Simulation summary

compound & space group & system & functional & remark & result & experiment \\
\hline
LuRh2Ni & P4/mmm & - & PBEsol & - & average volume per atom 15 Å³/atom & - \\
BTe & Fmm2 & +1.12% shear strain between [010] and [100] & M08-HX & doubtful: the k-points may have missed a band edge, or a crossing of bands & calculated energy band gap 3.8 eV & - \\
HfNb$_4$N$_5$ & C2/m & - & PET-OMat-S (machine-learned potential) & - & softest optical mode frequency at q = 0 (negative if unstable) 88.14 cm⁻¹ & - \\
KSmSe$_2$ & R$\bar{3}$m & -2% axial strain in the [11$\bar{2}$0] direction & PBEsol & - & average volume per atom 29 Å³/atom & - \\
CrAsSe$_4$ & C2/m & UUD spin structure & HSEsol & - & maximum atom-resolved spin moment 2.941 Bohr magnetons & - \\
In$_7$GaSe$_4$S$_4$ & P3m1 & at 1 GPa & SCAN+rVV10 & - & m$_h$* (harmonic average over directions) 0.290 m_0 & - \\
TaNbSi$_2$P$_2$ & Pm & same cell size and shape as TaNbAs$_2$P$_2$ & mBEEF & doubtful: a control may not isolate what it is meant to, or may not be quite as described & near-Fermi-level density of states (DOS, window half-width ≈ 0.4 eV) 0.446 states/eV per atom & - \\
CaMgZnSi$_2$ & I$\bar{4}$m2 & same cell size and shape as CaAgZnSi$_2$ & PBEsol & - & bulk modulus B$_0$ 84 GPa & - \\
Rh7Al & Fm-3m & - & PBEsol & - & E$_{form}$ -0.3 eV/atom & - \\
IrCo2PdGa4 & C2 & - & HSE06 & - & calculated energy band gap 0.0 eV & - \\
Cu$_2$HgSiS$_4$ & I$\bar{4}$2m & - & WC & - & calculated energy band gap 0.4 eV & - \\
Cd$_3$ZnS$_4$ & R$\bar{3}$m & - & SevenNet-l3i5 (machine-learned potential) & - & average volume per atom 20 Å³/atom & - \\
AgGa$_2$PSe$_2$ & I$\bar{4}$m2 & - & vdW-DF-cx & - & calculated energy band gap 0.3 eV & - \\
RePd$_6$Au$_2$ & C2/m & - & MACE-MPA-0 (machine-learned potential) & - & softest optical mode frequency at q = 0 (negative if unstable) 66.87 cm⁻¹ & - \\
PdNi$_2$In & P4/mmm & -1% biaxial strain parallel to (001) & PBEsol & - & average volume per atom 14 Å³/atom & - \\
Mg2CdZnO4 & P3m1 & +2.4% biaxial strain in the (0001) plane, other dimensions held & r2SCAN & - & softest optical mode frequency at q = 0 (negative if unstable) 57.62 cm⁻¹ & - \\
carbon disulfide (CS$_2$) & P4$_2$/mnm & +2.25% biaxial strain parallel to (001) & rVV10 & - & elastic strain energy 0.405 meV/atom; average in-plane stress (σ$_{xx}$ + σ$_{yy}$)/2 (tensile > 0) 0.138 GPa & - \\
V$_5$Fe & Cmmm & - & PET-OMat-S (machine-learned potential) & - & bulk modulus B$_0$ 190 GPa & - \\
SrPtTeO$_6$ & P312 & - & N12 & - & static dielectric constant ε$_0$ 9 & - \\
SrSiO3 & Pm-3m & - & WC & - & E$_{form}$ -2.9 eV/atom & SrSiO3 (C2/c): formation enthalpy = -1633 kJ/mol (298 K, Kubaschewski's thermochemical tables) \\
C5H4N2O3S2 & P-1 & at 2 GPa & r²SCAN+D3(BJ) & - & average electron effective mass 2.00 m_0 & - \\
mercury telluride (HgTe) & P3$_2$21 & -3.6% uniaxial deformation along [0001], cell otherwise fixed & HSE06 & - & nearest-neighbor distance averaged over all atoms 2.704 angstrom; min. Hg–1NN distance 2.704 angstrom; maximum distance from Hg to its first-shell neighbors 2.704 angstrom & - \\
Hf$_2$ZrO & Cc & +1% biaxial strain parallel to (001) & HISS & - & average volume per atom 18 Å³/atom & - \\
selenium hexafluoride (SeF$_6$) & Im$\bar{3}$m & at 6 GPa & DD-r²SCANH & - & calculated min. direct gap 11.16 eV & - \\